First-principles data

* Fe2P2S3Se3 in Cm, no. 8: rVV10 V/N 21.2 Å3/atom
* Au3CuBi2In2Sn in P3m1: DFT (LDA) V/N 23.5 Å3/atom
* GeSiO4 in I41md, no. 109: DFT-PBE V/N 8.9 Å3/atom
* CoCu in R-3m: SevenNet-0 (machine-learned potential) V/N 11.4 Å3/atom
* RbSrCl3 in P4/mbm: DFT-PBE V/N 35.1 Å3/atom
* FeCo2Ni3 in C2/m, no. 12: MEAM (force field) V/N 11.2 Å3/atom
* BaSr3Sc2Nb2O12 in P4mm, no. 99: DFT-PBE V/N 13.8 Å3/atom
* K2Ba3SrCa2 in R3m, no. 160: DFT-PBE V/N 58.5 Å3/atom
* MgHgS2 in R3m: PET-OMat-S (machine-learned potential) V/N 24.9 Å3/atom
* MgCdTiSnO6 in R3, no. 146: DFT-PBE V/N 12.2 Å3/atom
* Sc2AlGaO6 in Cm: SevenNet-l3i5 (machine-learned potential) V/N 11.3 Å3/atom
* ZnIn2TeSe3 in Cm: PET-OMat-S (machine-learned potential) V/N 30.3 Å3/atom
* VTaO4 in F222, no. 22: DFT (r2SCAN) V/N 12.2 Å3/atom
* NbO2 in Fddd: PET-OMat-S (machine-learned potential) V/N 12.4 Å3/atom; vs lab value: NbO2 (I41/a): volume 11.68 Å³/atom (diffraction)
* KInTe2 in I4/mcm, no. 140: DFT-PBEsol V/N 33.3 Å3/atom; vs lab value: volume 33.78 Å³/atom (296 K, diffraction)
* B4AsN3 in P-43m: DFT (LDA) V/N 7.5 Å3/atom
* Ti2GeNiSi2 in C2, no. 5: MACE-MPA-0 (machine-learned potential) V/N 14.2 Å3/atom
* alpha-quartz GeO2 in P3221: DFT-PBE V/N 14.2 Å3/atom; vs lab value: volume 13.53 Å³/atom (diffraction)
* AuAg3 in P63/mmc, no. 194: DFT-PBEsol V/N 16.7 Å3/atom
* WMoS4 in P-6m2, no. 187: GFN1-xTB (tight binding) (remark: doubtful: it relaxed to a cell whose proportions differ from the given one's by over 8%) V/N 17.3 Å3/atom
* orthorhombic Ag3Sn: PET-MAD-S 1.6 (machine-learned potential) V/N 18.9 Å3/atom; vs lab value: volume 18.49 Å³/atom (diffraction)
* Ag6Pb6Au2BiSb in Amm2, no. 38: PET-OMat-S (machine-learned potential) V/N 25.4 Å3/atom
* defect chalcopyrite cadmium gallium selenide: PBEsol+D3 V/N 24.4 Å3/atom; vs lab value: volume 25.28 Å³/atom (diffraction)
* Ag4BrCl3 in Pm-3m, no. 221: DFT (LDA) V/N 20.3 Å3/atom
* germanium phosphide (GeP) in C2/m, no. 12: PBE+D3(BJ) V/N 19.7 Å3/atom; vs lab value: volume 20.75 Å³/atom (90 K, diffraction)
* yttrium niobate (YNbO4) in P21, no. 4: MACE-MPA-0 (machine-learned potential) V/N 12.5 Å3/atom; vs lab value: YNbO4 (C2/c): volume 12.22 Å³/atom (diffraction)
* HfZr2TiO8 in P-42m, no. 111: MACE-MPA-0 (machine-learned potential) V/N 11.2 Å3/atom
* Rb2TeBrCl5 in I4mm, no. 107: DFT (r2SCAN) V/N 31.4 Å3/atom
* TiNb3Li4 in Im-3m, no. 229: SevenNet-0 (machine-learned potential) V/N 14.9 Å3/atom
* VMn7C2 in P4/mmm, no. 123: MACE-MPA-0 (machine-learned potential) V/N 11.0 Å3/atom
* GeSi3 in P2/m, no. 10: DFT-PBE V/N 21.3 Å3/atom
* SnZr3O4F6 in Fm-3m, no. 225: SevenNet-0 (machine-learned potential) V/N 12.0 Å3/atom